Simulation summary

Calculations on the (100) surface of HgMg4Te5 (I-4) (15.3 Å film) with DFT (PBEsol) yield a calculated electronic band gap of 0.8 eV. Calculations on AlGa3N2P2(010) (Cm, #8) (slab thickness = 8.8 Å) with DFT (PBEsol) yield a calculated electronic band gap of 1.3 eV. Calculations on AlGaN2 (R-3m, #166) with DFT (PBEsol) yield a calculated electronic band gap of 2.3 eV. Calculations on CeIr3 (R-3m, #166) with SCAN yield a calculated electronic band gap of 0.0 eV. In experiments on it, the band gap is 0 eV (a metal, no gap). With HSE06 hybrid DFT, we obtain for AgIInN (C2, #5) a calculated electronic band gap of 0.4 eV. Calculations on CFKO3Sr(11-20) (P-6m2, #187) (slab thickness = 7.8 Å) with DFT (PBEsol) yield a calculated electronic band gap of 3.6 eV. Measurements on bulk CFKO3Sr (P-6m2) find an optical gap of 6.36 eV (single crystal, UV transmission cut-off wavelength). With DFT (PBE), we obtain for As2CaZn2(11-20) (P-3m1, #164) (slab thickness = 8.4 Å) a calculated electronic band gap of 0.9 eV. Calculations on a nanosheet of titanium trisulfide (P21/m, #11) (layer count 3) with HSE06 hybrid DFT (remark: doubtful: the run may have ended in a false, metastable or unconverged electronic or spin state) yield a calculated electronic band gap of 1.1 eV. In the lab, bulk TiS3 (P21/m) shows an optical gap of 1.0 eV (rounded literature value).